Calculated properties

We ran PET-MAD, by classical dynamics on Ni2BeSi (space group #225) (temperature: 1600) and found that its linear thermal expansivity α averaged over 300–1600 K in MD with a foundation potential is 17.3 ppm/K.
When Nd2O3 (space group P-3m1) is calculated with r²SCAN0, the V/N is 15.3 Å3/atom. When Nd2O3 (P321) is measured, the volume is 15.35 Å³/atom (diffraction).